* CoNpF6 [C2/m]: r2SCAN+U mh* (⊥ bc plane) 28 m_0
* C4H3Br3N2 [P-1]: r2SCAN+rVV10 hole mass along an axis tilted 20° from [110] 2.9 m_0, hole mass along an axis tilted 22° from [1−10] 4.8 m_0
* Fr2AuCl4 [P4/mmm]: r2SCAN+rVV10 hole eff. mass (ab plane) 10 m_0
* NaAgZn2F6 [C2/c]: DFT-r2SCAN hole mass along an axis tilted 21° from [10−1] 28 m_0
* CaLa2Se4 [Cmcm]: r2SCAN+rVV10 c-axis hole effective mass 0.38 m_0, mh* (∥ a) 5.0 m_0, effective hole mass parallel to b 6.5 m_0
* Sr2Ca(PO4)2 [R-3m]: DFT-r2SCAN hole eff. mass (ab plane) 5.0 m_0, c-axis hole effective mass 1.8 m_0
* C11H11NO5Zn [P2_1]: r2SCAN+rVV10 effective hole mass parallel to b 4.2 m_0, effective hole mass along a direction 18° from the a axis 24 m_0
* ordered Sn0.5Ge0.5Te [Pm]: r2SCAN+rVV10 effective hole mass along a direction 17° from the a axis 0.057 m_0, effective mass of holes at 17° to the ab-plane normal 0.13 m_0, effective hole mass parallel to b 0.21 m_0
* Cs2Sr2IrO6 [C2/m]: DFT-r2SCAN effective hole mass along a direction 2° from the a axis 2.6 m_0, effective mass of holes at 2° to the ab-plane normal 26 m_0
* NaZn2GaO4 [I-42m]: DFT-r2SCAN hole eff. mass (ab plane) 2.0 m_0, c-axis hole effective mass 0.98 m_0
* YVW2O8 [P2/c]: r2SCAN+U effective mass of holes at 5° to the ab-plane normal 2.5 m_0, effective hole mass along a direction 5° from the a axis 5.5 m_0, effective hole mass parallel to b 9.3 m_0
* Fr2Cd2O3 [C2/m]: DFT-r2SCAN effective hole mass parallel to b 0.97 m_0, effective hole mass along a direction 6° from the a axis 3.6 m_0, effective mass of holes at 6° to the ab-plane normal 9.6 m_0
* AgScV2O7 [C2]: DFT-r2SCAN hole mass along an axis tilted 23° from [101] 1.9 m_0, effective hole mass parallel to b 4.1 m_0, hole effective mass along [10−1] 5.3 m_0
* RbSr2CoO4 [Cmcm]: r2SCAN+U mh* (∥ a) 2.0 m_0, c-axis hole effective mass 38 m_0
* RbTeSe [C2]: r2SCAN+rVV10 mh* (∥ a) 1.2 m_0, effective hole mass parallel to b 2.3 m_0, out-of-plane hole effective mass (⊥ ab) 12 m_0
* BS [P-3m1]: r2SCAN+rVV10 hole eff. mass (ab plane) 1.9 m_0, c-axis hole effective mass 0.26 m_0; vs experiment: BS (R-3m): hole mass = 0.93 m_e (in the basal plane, 295 K, micro-ARPES)